Computed values

formula & symmetry & system & expt. & functional & remark & result \\
\hline
WMoCo6 & P-6m2 & +1.6% biaxial strain in the (11-20) plane & - & EAM (force field) & - & V/N 12.1 A^3/atom \\
CdZn5O6 & Cm & -1.2% biaxial strain in the (100) plane & - & PET-OMAD-S (machine-learned potential) & - & V/N 12.3 A^3/atom \\
intermetallic HgIn & No. 187 & - & HgIn (R-3m): volume 24.25 Å³/atom (diffraction) & GGA-PBE & - & V/N 27.2 A^3/atom \\
HfSeS & P-3m1 & - & - & LDA (VWN) & doubtful: the gap is so narrow that the bands may be crossed or inverted & theoretical energy band gap 0.04 eV \\
indium gallium aluminum nitride (InGaAl₄N₆) & No. 156 & at 2.5 GPa & - & PBE0@PBE & - & theoretical minimum direct band gap 3.323 eV \\
niobium tantalum silicide (NbTa₂Si₆) & No. 21 & - & - & r²SCAN+rVV10 & - & average DOS within approximately ±0.2 eV of the Fermi level 0.346 states/eV per atom \\
MoSeTe & P-6m2 & - & - & TPSS & doubtful & effective mass of electrons 0.70 m_e \\
molybdenum tungsten telluride (MoWTe₄) & No. 164 & - & - & r²SCAN+rVV10 & - & theoretical minimum direct band gap 0.960 eV \\